[rev-vdW-DF2] AlGa2In5Se4Te4 (space group No. 6): volume = 30.9 Å³/atom
[PET-OMat-S (machine-learned potential)] Ru4Co4Si3Ge (space group Pm): volume = 12.3 Å³/atom
[r²SCAN] KB2PO6 (space group P-1): volume = 10.6 Å³/atom
[SevenNet-0 (machine-learned potential)] VPd5 (space group Cmmm): volume = 15.0 Å³/atom
[optPBE-vdW] Bi2CaMg (space group No. 129): volume = 30.4 Å³/atom
[r²SCAN] CdSeTe4Zn4 (space group No. 44): volume = 28.6 Å³/atom
[SevenNet-l3i5 (machine-learned potential)] YbFe4Ge2 (space group P42/mnm): volume = 14.5 Å³/atom; vs experimental value: volume = 14.47 Å³/atom (diffraction)
[MACE-MPA-0 (machine-learned potential)] Ca2Ge5Pt2Si (space group No. 38): volume = 20.0 Å³/atom
[r²SCAN] Pd5Zn6 (space group No. 12): volume = 14.7 Å³/atom
[PET-OMat-S (machine-learned potential)] Ba3Hf2MnO9 (space group No. 164): volume = 13.9 Å³/atom
[BEEF-vdW] AuTaZn2 (space group No. 65): volume = 16.5 Å³/atom
[r²SCAN] Ta3NbCo2Si4 (space group C2): volume = 13.9 Å³/atom